Simulation summary

With GGA-PBEsol, we obtain for ScPO4 (I-4, no. 82) (+0.8% biaxial strain in the (001) plane) a calculated VBM–CBM gap of 5.04 eV. In experiments on unstrained ScPO4 (I41/amd), the optical gap is 7.0 eV (single crystal, excitonic). With GGA-PBE, we obtain for BiRuLa2O6 (R3, no. 146) a calculated VBM–CBM gap of 0.00 eV. With HSE, we obtain for MnGa2O4 (Fd-3m, no. 227) a calculated VBM–CBM gap of 3.13 eV. With GW (G0W0@PBE), we obtain for half-Heusler ScPdSb (+2.25% biaxial strain in the (110) plane, other dimensions held) a calculated VBM–CBM gap of 0.33 eV. Experiment gives unstrained ScPdSb (F-43m) a band gap of 0.23 eV.